{"compound": "NaBrF", "space_group": "I4/mmm", "method": "SevenNet-l3i5 (machine-learned potential)", "remark": "without LO-TO splitting", "highest phonon wavenumber at q = 0 (without LO–TO splitting) [cm-1]": 311}
{"compound": "AlInN2", "space_group": "Pmc2_1", "system": "+0.8% biaxial strain in the (001) plane", "method": "PET-OMat-S (machine-learned potential)", "remark": "without LO-TO splitting", "highest phonon wavenumber at q = 0 (without LO–TO splitting) [cm-1]": 686}
{"compound": "TiZrPb2O6", "space_group": "P4/mmm", "method": "SevenNet-0 (machine-learned potential)", "remark": "without LO-TO splitting", "highest phonon wavenumber at q = 0 (without LO–TO splitting) [cm-1]": 713}
{"compound": "SnPbCu2Te4", "space_group": "I-4", "method": "PBE+D3", "remark": "without LO-TO splitting", "highest phonon wavenumber at q = 0 (without LO–TO splitting) [cm-1]": 190}
{"compound": "zinc-blende GaSb", "space_group": "F-43m", "system": "+1% uniaxial strain along [110]", "measured": "GaSb (F-43m): highest zone-centre phonon = 226 cm⁻¹ (by Raman scattering, on a bulk sample)", "method": "MACE-MPA-0 (machine-learned potential)", "remark": "without LO-TO splitting", "highest phonon wavenumber at q = 0 (without LO–TO splitting) [cm-1]": 199}
{"compound": "GaInSe2", "system": "two-dimensional crystal, +1.6% uniaxial strain in its plane, at right angles to a shortest lattice vector, other dimensions held", "method": "PET-OMat-S (machine-learned potential)", "remark": "without LO-TO splitting", "highest phonon wavenumber at q = 0 (without LO–TO splitting) [cm-1]": 249}
{"compound": "MoAl2", "space_group": "I4/mmm", "method": "PBE", "remark": "without LO-TO splitting", "highest phonon wavenumber at q = 0 (without LO–TO splitting) [cm-1]": 303}
{"compound": "GeSi5", "space_group": "P3m1", "system": "at 2 GPa", "method": "PBE", "remark": "without LO-TO splitting", "highest phonon wavenumber at q = 0 (without LO–TO splitting) [cm-1]": 504}